First-principles data

SevenNet-l3i5+D3(BJ) (machine-learned potential) predicts that 2H-WS2 in P63/mmc (-2.25% uniaxial strain along [11-20]) (remark: without LO-TO splitting) has a highest Γ-point phonon frequency of 442 1/cm. Experimentally, WS2 (P63/mmc) has a highest zone-centre phonon of 438 cm⁻¹ (at 300 K, by infrared reflectance, on a pressed pellet).
DFT-LDA predicts that a sheet of ZnGeBr6 has a frequency of the lowest Γ-point optical mode (negative values denote imaginary frequencies) of 56.74 1/cm.
DFT-LDA gives bct elemental silicon in I4/mmm a unit-cell parameter a of 6.610 Å, a cell length c of 3.819 Å, a density of 2.236 g/cm^3 and a mean nearest-neighbour distance of 2.328 Å. Experiment gives Si (Fd-3m) a density of 2.33 g/cm³ (bulk).
DFT (PBE) predicts that Ba2HfPbO6 in P4/mmm (+3% biaxial strain in the (001) plane) has a theoretical minimum direct band gap of 0.433 eV.
DFT (PBEsol) gives rhombohedral Fe2CeCaO6 in R32 (external pressure of 2 GPa) a near-Fermi-level density of states (DOS, window half-width ≈ 0.2 eV) of 0.836 states/eV per atom, a spin polarisation near the Fermi level of -67.90 % and a maximum local spin moment of 2.471 Bohr magnetons.
DFT-LDA predicts that hexagonal MoPBr in P-6m2 has a formation energy of -0.14 eV per atom.
HSE06@PBE gives orthorhombic Nb2Pd3Se8 in Pbam a theoretical minimum direct band gap of 1.074 eV.
DFT-LDA predicts that monoclinic cobalt monogermanide ((001) biaxial strain, ε = +2.4%) (remark: doubtful) has a strain energy of 15.10 meV/atom.
r2SCAN meta-GGA predicts that Heusler AlFe2V (uniaxial strain ∥ [001]: -4.5%) has a strain energy of 32.16 meV/atom and a σ_uniaxial (tensile > 0) of -20.92 GPa.
DFT-LDA predicts that Mg4AuBi2Sb3 in Pm (+2.4% uniaxial strain along [100], other dimensions held) has a near-Fermi-level density of states (DOS, window half-width ≈ 0.2 eV) of 0.097 states/eV per atom.
DFT (PBE) gives hexagonal BSbO4 in P6_422 a volume of 14.9 A^3/atom.
DFT (PBE) predicts that ZrTaC2 in P2/m has a near-Fermi-level density of states (DOS, window half-width ≈ 0.4 eV) of 0.272 states/eV per atom.
r2SCAN meta-GGA predicts that tetragonal Nb2HfN3 in P4/mmm (external pressure of 4.5 GPa) has a volume of 10.8 A^3/atom.
Stillinger-Weber (force field) predicts that trigonal Hg2CdSeTe2 in P3m1 has an elastic stiffness constant C44 of 16.24 GPa, a ν (Hill average) of 0.324, a polycrystalline longitudinal sound velocity of 3.071 km/s, a polycrystalline transverse sound velocity of 1.566 km/s and a θ_D^el of 165.1 K.
GFN1-xTB (tight binding) predicts that trigonal AlGa2As3 in P3m1 has a θ_D^el of 286.4 K.
DFT (PBE) gives hexagonal NiO (nickelous oxide) in P6_3mc (at the lattice parameters of ZnO) a net spin moment of 1.00 Bohr magnetons per atom.